{"formula": "RbAu3Se2", "sg": "P-3m1", "xc": "r2SCAN+rVV10", "electron effective mass [electron masses]": 0.38}
{"formula": "AuPdSb2", "sg": "P-3m1", "xc": "r2SCAN", "density [g/cm³]": 10.18, "energy above competing phases [meV/atom]": 26, "states at Fermi level [per eV per atom]": 0.38}
{"formula": "Ga4Ni3Na4K4", "sg": "P-3m1", "xc": "r2SCAN+rVV10, from the optical spectrum", "plasma energy of the free electrons [eV]": 3.87}
{"formula": "Ga4Ni4Ca3", "sg": "I-43m", "xc": "r2SCAN", "magnetic moment [μB per atom]": 0.00}
{"formula": "Th2GeN2Se2", "sg": "R-3m", "xc": "r2SCAN+rVV10", "volume [Å³ per atom]": 20.9}
{"formula": "LaRhSi3", "sg": "I4mm", "xc": "r2SCAN", "phonon-limited resistivity at 300 K along the best direction in r2SCAN [μΩ cm]": 29.18, "ratio of the highest to the lowest resistivity by direction in r2SCAN": 1.12, "phonon-limited resistivity at 77 K by Ziman's formula in r2SCAN [μΩ cm]": 3.65, "rise of the phonon-limited resistivity with temperature at 300 K [% per K]": 0.39, "Drude lifetime of the electrons at 300 K in r2SCAN [fs]": 8.9, "plasma energy in r2SCAN [eV]": 4.26}
{"formula": "SiBr2", "sg": "Pnma", "xc": "r2SCAN with independent particles and HSE06's gap", "spread of the onset of absorption between polarisations [eV]": 1.75}
{"formula": "CdFr4P2", "sg": "Pnnm", "xc": "r2SCAN+rVV10", "volume [Å³ per atom]": 45.9}
{"formula": "CaGe2O5", "sg": "Pbam", "xc": "r2SCAN", "density [g/cm³]": 5.08, "energy above competing phases [meV/atom]": -12, "cohesive energy [eV/atom]": 5.29, "experiment": "CaGe2O5 (phase not stated): density = 4.86 g/cm³"}
{"formula": "LiCN", "sg": "Pmmn", "xc": "r2SCAN", "volume [Å³ per atom]": 11.9, "experiment": "LiCN (Pnma): volume = 17.69 Å³/atom (diffraction)"}
{"formula": "Be2RbF5", "sg": "P321", "xc": "r2SCAN, of the electrons alone, at long wavelengths", "refractive index": 1.346, "birefringence": 0.008, "experiment": "Be2RbF5 (phase not stated): refractive index = 1.332 (mean index)"}
{"formula": "PoO2", "sg": "Pbcn", "xc": "r2SCAN", "formation energy [eV per atom]": -1.08, "experiment": "PoO2 (cubic, Fm-3m): formation enthalpy = -252 kJ/mol (298.15 K)"}